Calculated properties

crystal	space group	system	method	remark	result	measured
rhombohedral V2AlB5(0001) surface	R-3m	-	DFT-r2SCAN	-	specific surface energy 1.15 J/m2	-
CaPtAlSi2	I4mm	-	DFT-r2SCAN	-	calculated VBM–CBM gap 0.00 eV	-
Si: silicon with 1 B added and 2 Si removed, structure cc52f0	-	-	DFT-r2SCAN	-	ΔE vs. initial structure -3.52 eV	-
tetragonal La2MgNi2(210) surface	P4/mbm	without spin polarization	DFT-r2SCAN	-	specific surface energy 0.99 J/m2	-
rhombohedral praseodymium aluminate	-	-	DFT-r2SCAN	4f moments left out	magnetic moment 0.00 μB/atom	-
hexagonal K2Pd3As(0001) surface	P63/mmc	-	DFT-r2SCAN	-	specific surface energy 0.25 J/m2	-
orthorhombic Pb6O(BO3)3Br	Pbcm	-	DFT-HSE06	-	calculated minimum direct band gap 3.96 eV	-
Zn/[Al]-LAU (0 Ge)	-	-	our DFT code (PBE-D4)	-	binding energy of CO 71.8 kJ/mol; binding energy of CO2 60.8 kJ/mol; D_calc 1.98 g cm⁻³; limiting pore diameter 3.0 Å	-
trigonal platinum ditelluride (PtTe2)	P-3m1	-	optB86b-vdW	-	E_form -0.38 eV/atom	formation enthalpy -81 kJ/mol, or -0.28 eV/atom (powder, 298.15 K, calorimetry)
orthorhombic Na3AgO2	Ibam	-	DFT-r2SCAN	-	magnetic moment 0.00 μB/atom	-
RbMgCl3	Pm-3m	-	DFT-r2SCAN	-	self-trapping energy EST of a hole 0.82 eV; energy of the self-trapped hole level above the valence band maximum 2.72 eV; hole polaron migration barrier 0.26 eV	-
BeAl4B2O10	P-1	-	DFT-r2SCAN	-	V/N 7.8 Å3/atom	-
NaErMgCl6	Fdd2	-	r2SCAN+rVV10	-	V/N 25.9 Å3/atom	-
orthorhombic DyThAsS2	Pnma	-	DFT-r2SCAN	4f moments left out	magnetic moment 0.00 μB/atom	-
orthorhombic Sc2MgZrAs4	Cmmm	point defect H(i)	DFT-r2SCAN	-	binding energy of a single interstitial H atom -1.06 eV; relaxation volume of one H interstitial 2.2 Å^3; change in total magnetic moment of the cell on adding one H atom 0.00 μB	-
Cs3Cd2Cl7	I4/mmm	-	DFT-r2SCAN	-	V/N 31.8 Å3/atom	-
monoclinic Hg2BeF6	C2/c	-	r2SCAN+rVV10	-	m*_DOS,e 0.40 m_e; smallest principal value of the conduction-band effective mass tensor 0.39 m_e; maximum directional electron effective mass 0.44 m_e; splitting between the lowest and next conduction bands at the conduction band minimum 2.76 eV; DOS effective mass md* for holes 8.17 m_e; lowest hole effective mass in any crystal direction 5.34 m_e	-
tetragonal BaLaBi(001) surface	I4/mmm	-	DFT-PBE	-	vacuum work function 1.88 eV	-
V3Cu11Sb2	P4mm	-	DFT-r2SCAN	-	V/N 13.1 Å3/atom	-
tetragonal ordered ZrSiTe0.5S0.5	P4mm	-	r2SCAN+rVV10	-	calculated VBM–CBM gap 0.00 eV	-
monoclinic sodium cuprate(III) (NaCuO2)	C2/m	-	DFT-HSE06	-	calculated minimum direct band gap 2.91 eV	-
SnSe doped to 10^19.05 cm⁻³ with sodium and grown at 700 °C with the anion chemical potential a fraction 0.6 of the way from the anion-poor to the anion-rich limit	-	-	our DFT code (r2SCAN)	in holes, at the solubility limit	log₁₀(doping limit/cm⁻³) 20.62	-
K2CoIrS4	C2/m	no spin	r2SCAN+rVV10	-	D_calc 4.96 g cm⁻³; E_coh 4.18 eV/atom	-
trigonal CuNbF6	P312	-	DFT-r2SCAN	-	magnetic moment 0.00 μB/atom	-
trigonal NiTiNbSe6	P3m1	-	r2SCAN+rVV10	-	E_form -0.86 eV/atom	-
tetragonal Pt5SbP(101) surface	P4/mmm	-	DFT-r2SCAN	-	vacuum work function 4.97 eV	-
H/Ge4/H slab with sheet electron concentration ns = 4.5×10¹² cm⁻²	-	-	DFT-r2SCAN	-	band gap change due to the Stark effect -35 meV; gate bias (VG) 1.23 V; capacitance-equivalent thickness (CET) 2.24 nm	-
Sc2Ni2SnSb	P-4m2	-	DFT-r2SCAN	-	calculated VBM–CBM gap 0.00 eV	-
tetragonal NbGeAs	P4/nmm	point defect H(i)	DFT-r2SCAN	-	binding energy of a single interstitial H atom -1.24 eV; relaxation volume of one H interstitial 6.7 Å^3; change in total magnetic moment of the cell on adding one H atom 0.00 μB	-
tetragonal SmRh2Si2	I4/mmm	-	DFT-r2SCAN	4f moments left out	magnetic moment 0.00 μB/atom	-
Ge_(1−x)Si_x (x = 50%) doped with 10^18.7 cm⁻³ Ga and grown at 450 °C	-	-	VASP (PBEsol with hybrid band edges)	an upper limit	common logarithm of the compensating charge per cubic centimetre 12	-
α-lead dioxide	Pbcn	-	r2SCAN+rVV10	-	E_form -1.03 eV/atom	formation enthalpy -265.8 kJ/mol, or -0.9183 eV/atom (α, 298 K)